First-principles data

| compound | space group | case | theory | remark | atomic volume [Å^3/atom] | measured |
|---|---|---|---|---|---|---|
| CaYPt2 | P4/mmm | -0.75% uniaxial strain along [001] | LDA | - | 19.9 | - |
| AgGa3 | No. 123 | - | SG4 | - | 17.0 | - |
| In2BAlSb4 | No. 6 | - | PBEsol | - | 28.6 | - |
| 3R-NbS2 | R3m | - | optB88-vdW | - | 19.9 | - |
| Cu2MnTiS2Se2 | No. 42 | - | PET-OMat-S+D3(BJ) (machine-learned potential) | not the ground state | 20.1 | - |
| Sc2HfN | No. 71 | - | SG4 | - | 17.6 | - |
| CsRbK2ZnP2 | No. 160 | - | PBEsol+U | - | 36.4 | - |
| CdHgZn2Te4 | P-42m | - | r2SCAN | - | 31.8 | - |
| Nb | No. 70 | (010) biaxial strain, ε = +0.75% | LDA | - | 17.5 | unstrained Nb (Im-3m): volume 17.98 Å³/atom (diffraction) |
| MgCd5S2Te4 | No. 156 | - | HSE06 | - | 31.5 | - |
| LaSc2Ga3 | No. 123 | (001) biaxial strain, ε = -1.6% | PET-OMAD-S (machine-learned potential) | - | 20.1 | - |
| HfTeH2 | R3m | - | mBEEF | - | 13.5 | - |
| ordered RbAgSe0.5Te0.5 | No. 187 | - | r2SCAN+SOC | - | 32.1 | - |
| cubic AlN | No. 216 | - | MS0 | - | 10.4 | AlN (P63mc): volume 10.43 Å³/atom (diffraction) |
| ordered Al0.5In0.5P0.25As0.25Sb0.5 | No. 8 | - | HISS | - | 27.5 | - |
| SrPtZn2Ga | No. 44 | - | HSE12+SOC | - | 20.6 | - |
| LiAu | No. 129 | periodic 4/4 multilayer | AM05 | - | 17.1 | - |
| Cd2GeSiAs4 | I-42m | - | HISS | - | 24.2 | - |
| Rh2Pd3 | No. 139 | - | HSE06 | - | 14.3 | - |
| LiZn2GaS4 | No. 121 | at 5 gigapascals | optB88-vdW | - | 19.0 | - |
| YAlPAs | No. 156 | - | LDA | - | 25.9 | - |
| ScRhGe | No. 189 | - | SevenNet-0 (machine-learned potential) | - | 16.8 | - |
| ordered In0.5Al0.5Sn | No. 123 | - | r2SCAN | - | 24.7 | - |
| PtIn | R-3m | - | r2SCAN | - | 17.7 | - |
| hexagonal InGaO3 | - | - | PET-OMat-S (machine-learned potential) | - | 12.0 | volume 11.42 Å³/atom (diffraction) |
| Ti4Fe | No. 87 | - | PET-OMat-S (machine-learned potential) | - | 15.5 | - |
| VS | No. 187 | - | optB88-vdW | - | 13.4 | VS (P63/mmc): volume 14.21 Å³/atom (diffraction) |
| CaMgZnAl | No. 216 | - | LDA | - | 19.7 | - |
| ordered In0.6Ga0.2Al0.2Sb | No. 160 | - | PET-OMAD-S (machine-learned potential) | - | 32.2 | - |
| Ba4PI5 | C2/m | - | r2SCAN | - | 48.6 | - |
| Pt3Cu2 | No. 166 | at 8 gigapascals | MACE-MPA-0 (machine-learned potential) | - | 13.8 | - |
| SnGe | P-6m2 | - | WC | - | 28.4 | - |